Simulation summary

According to rSCAN, orthorhombic BiNO2F6 (Cmmm) (at 3 GPa) has a calculated band gap of 3.8 eV. At the HSE06 level, orthorhombic BaCaGa4O8 (barium calcium gallium oxide) (Imm2) (at 10 GPa) shows a calculated smallest direct gap of 5.164 eV. According to PBEsol, chalcopyrite SnCdAs2 (I-42d) (uniaxial strain ε = +3% along [110]) has a volume of 28 Å³ per atom. According to LDA, orthorhombic intermetallic MnInAl (Pmmm) has a net moment of 0.0 μB per atom. At the LDA level, rhombohedral Cs3Li3P2 (cesium lithium phosphide) (R-3m) shows a bulk modulus of 20 GPa. According to LDA, cubic NbO (niobium oxide) (Pm-3m) (uniaxial strain ε = -0.5% along [111]) has a volume of 12 Å³ per atom. Experimentally, unstrained NbO (Pm-3m) has a volume of 12.44 Å³/atom (diffraction). At the PBEsol level, trigonal YInGa2N4 (yttrium indium gallium nitride) (P3m1) (remark: doubtful) shows a mean electronic relative permittivity of 7.276, a mean lattice thermal conductivity at 300 K of 28.76 W/(m K), a lattice thermal conductivity across the c axis at 300 K of 35.51 W/(m K), a lattice thermal conductivity along the c axis at 300 K of 15.26 W/(m K), a mean lattice thermal conductivity at 300 K with a single isotope of each element of 29.44 W/(m K) and a long-wavelength refractive index (mean over directions) of 2.697. At the rVV10 level, orthorhombic V4TeSe (Imma) shows an energy of formation of -0.2 eV per atom.